DFT-r2SCAN gives trigonal Sn4CuAuNi2 (P-3m1) a density of 9.511 g/cm³, a mean distance to the nearest neighbour of 2.583 Å, a lattice constant a of 4.068 Å, a lattice constant c of 10.39 Å and a mean distance from the Ni site to its 8 nearest neighbours of 2.609 Å.
DFT-PBEsol gives orthorhombic NiPtFe3Ti (Amm2) (remark: doubtful) a density of 10.64 g/cm³, a mean distance to the nearest neighbour of 2.534 Å, a lattice constant a of 3.558 Å, a lattice constant b of 3.609 Å, a lattice constant c of 11.41 Å and a mean distance from the Ti site to its 13 nearest neighbours of 2.674 Å.
DFT-r2SCAN predicts that CdSe (Fm-3m) (+1.5% uniaxial strain along [001]) has a density of 6.849 g/cm³, a mean distance to the nearest neighbour of 2.834 Å, a shortest distance from Cd to its first shell of neighbours of 2.834 Å, a longest distance from Cd to its first shell of neighbours of 2.888 Å and a mean transverse strain of -0.397 %. In experiments on unstrained CdSe (hexagonal, P63mc), the density is 5.68 g/cm³ (single crystal, 293 K).
DFT-HSE06 predicts that Fr3CuAg2P2 (C2/m) has a density of 6.368 g/cm³, a mean distance to the nearest neighbour of 2.873 Å, a lattice constant a of 11.18 Å, a lattice constant b of 6.625 Å, a lattice constant c of 8.014 Å and a β of the conventional cell of 117.4 °.
DFT-PBEsol gives tetragonal InPt2U2 (P4/mbm) (remark: not the ground state) a density of 15.42 g/cm³, a mean distance to the nearest neighbour of 2.837 Å, a lattice constant a of 7.684 Å, a lattice constant c of 3.580 Å and a mean distance from the Pt site to its 9 nearest neighbours of 2.919 Å. Experimentally, it has a = 7.654, c = 3.725 Å (U3Si2 type).
DFT-r2SCAN predicts that tetragonal NbZr2Ge2 (P4/mbm) has a density of 7.545 g/cm³, a mean distance to the nearest neighbour of 2.658 Å, a lattice constant a of 6.983 Å, a lattice constant c of 3.797 Å and a mean distance from the Zr site to its 6 nearest neighbours of 2.813 Å.
DFT-r2SCAN predicts that rhombohedral ordered Al0.5Ga0.5N (R-3m) has a density of 5.868 g/cm³, a mean distance to the nearest neighbour of 2.052 Å, a lattice constant a of 2.922 Å, a lattice constant c of 14.32 Å and a mean distance from the Al site to its 6 nearest neighbours of 2.037 Å.
DFT-PBEsol predicts that sulvanite Cu3NbS4 (P-43m) has a density of 4.258 g/cm³, a mean distance to the nearest neighbour of 2.318 Å, a lattice constant a of 5.435 Å and a mean distance from the Nb site to its 4 nearest neighbours of 2.306 Å. Experiment gives it a = 5.501 Å (powder XRD).